First-principles data

When ZrTiCl8 (P2, monoclinic) is calculated with PBE+D3(BJ), the calculated smallest direct gap is 2.509 eV.

We ran DFT-LDA on pyrite-type RuS2 (Pa-3) (-0.75% biaxial strain in the (001) plane) and found that its calculated smallest direct gap is 0.910 eV. Measurements on unstrained RuS2 (Pa-3) find a smallest direct gap of 1.85 eV.

When MgSiN2 (R-3m) is calculated with PBE0@PBE, the calculated smallest direct gap is 7.111 eV. As measured, MgSiN2 (Pna21) has a smallest direct gap of 6.35 eV (film, optical transmittance).

We ran PBE0 on Al2AsSb (P3m1, trigonal) and found that its calculated smallest direct gap is 1.618 eV.

We ran HSE06 hybrid DFT on a 2D form of boron antimonide (+1.2% biaxial strain in its plane) and found that its calculated smallest direct gap is 0.600 eV.

When InAlN2 (P3m1, trigonal) is calculated with DFT (PBE), the calculated smallest direct gap is 0.326 eV. As measured, Al0.5In0.5N (alloy, wurtzite, P63mc) has an optical gap of 2.56 eV (film, sputtered on sapphire, degenerate n-type 10^20-10^21 cm-3, Burstein-Moss shifted).

We ran GW (G₀W₀@PBE) on Na2Li2Se3S (P3m1, trigonal) and found that its calculated smallest direct gap is 1.506 eV.

We ran DFT (PBEsol) on SnMgGe2N4 (Cm, monoclinic) (+2.4% biaxial strain in the (001) plane, other dimensions held) and found that its calculated smallest direct gap is 1.638 eV.

We ran DFT (PBEsol) on LaYNb2O8 (C2, monoclinic) (+4.5% shear strain between [100] and [010]) and found that its calculated smallest direct gap is 3.745 eV.

When Y3InN4 (R-3m, rhombohedral) (-1.6% uniaxial strain along [0001]) is calculated with r2SCAN0, the calculated smallest direct gap is 3.550 eV.

We ran rSCAN on TaVO5 (I4mm, tetragonal) and found that its calculated smallest direct gap is 0.449 eV.

We ran HSE06@PBE on quartz (silicon(IV) oxide) (P3221, trigonal) (+2.4% uniaxial strain along [0001], other dimensions held) and found that its calculated smallest direct gap is 7.895 eV. Experiment gives unstrained SiO2 (P42/mnm) an optical gap of 8.75 eV (single crystal, 290 K, optical absorption threshold).

When WZ indium monophosphide is calculated with B3PW91, the calculated smallest direct gap is 1.791 eV. In the lab, InP (P63mc) shows a band gap of 1.42 eV (nanostructure, 300 K, photoluminescence).

We ran HSE06@PBE on magnesium monoxide (Fm-3m, cubic) (-0.8% biaxial strain in the (001) plane) and found that its calculated smallest direct gap is 6.326 eV. When unstrained MgO (Fm-3m) is measured, the band gap is 7.6 eV.

When HgMg3S2Se2 (Pmm2, orthorhombic) is calculated with DFT-LDA, the calculated smallest direct gap is 1.265 eV.

We ran LDA (VWN) on a 2D form of Ge2SSe and found that its calculated smallest direct gap is 1.076 eV.

When InGa4AlP6 (Cm, monoclinic) (+1% biaxial strain in the (100) plane) is calculated with DFT (PBE), the calculated smallest direct gap is 1.397 eV.

We ran HSE06@PBE on rock-salt strontium monotelluride (Fm-3m, cubic) (-0.8% biaxial strain in the (001) plane) and found that its calculated smallest direct gap is 3.179 eV. As measured, unstrained SrTe (Fm-3m) has a smallest direct gap of 3.6 eV (optical spectroscopy).

When magnesium metagermanate (R-3, rhombohedral) (on the lattice of MgSiO3) is calculated with HSE03, the calculated smallest direct gap is 7.125 eV. When unstrained MgGeO3 (Pbca) is measured, the optical gap is 5.68 eV (polycrystal, 295 K, diffuse reflectance).

When Mo2Se3Te (P3m1, trigonal) (-1.5% uniaxial strain along [11-20]) is calculated with r2SCAN+D3(BJ), the calculated smallest direct gap is 1.130 eV. As measured, Mo2Se3Te (alloy, P63/mmc) has an optical gap of 1.42 eV (1 layer, photoluminescence peak).

We ran r2SCAN meta-GGA on TiSiN2O (P21) (+4.5% biaxial strain in the (001) plane, other dimensions held) and found that its calculated smallest direct gap is 2.516 eV.

When Sr2HfSnO6 (I4/m, tetragonal) (on the lattice of Sr2RuSnO6) is calculated with RPBE, the calculated smallest direct gap is 4.059 eV.

When calcium dihydride (Pnma, orthorhombic) (on the lattice of SrH2) is calculated with DFT (PBEsol), the calculated smallest direct gap is 3.422 eV.

We ran HSE06@PBE on InAl5As6 (Pmm2, orthorhombic) and found that its calculated smallest direct gap is 1.911 eV.

We ran HSE06@PBE on InAlO3 (R32, rhombohedral) (+2.25% uniaxial strain along [0001], other dimensions held) and found that its calculated smallest direct gap is 4.346 eV.

We ran HSE03 on HfTiS4 (P2/m, monoclinic) (remark: doubtful: the step to a band edge, which was taken from another method's bands, may not hold here) and found that its calculated smallest direct gap is 0.839 eV.

We ran RPBE on Cu2Te (C2/c) and found that its calculated smallest direct gap is 0.361 eV.

When Zr3Si3N8 (C2, monoclinic) is calculated with HSE06@PBE, the calculated smallest direct gap is 2.855 eV.

We ran GW (G₀W₀@PBEsol) on CdI2-type hafnium(IV) selenide (+1% biaxial strain in the (0001) plane) and found that its calculated smallest direct gap is 2.047 eV. When unstrained HfSe2 (1T, P-3m1) is measured, the smallest direct gap is 2.02 eV (reflectivity).

When BaAl2ZrO6 (P4/mmm, tetragonal) is calculated with HSE03, the calculated smallest direct gap is 3.289 eV.

We ran r2SCANh on CdPbSSe (Pmm2) (on the lattice of CdHgSSe) and found that its calculated smallest direct gap is 1.837 eV.

When TiSi5N8 (F-43m) is calculated with HSE06 hybrid DFT, the calculated smallest direct gap is 4.634 eV.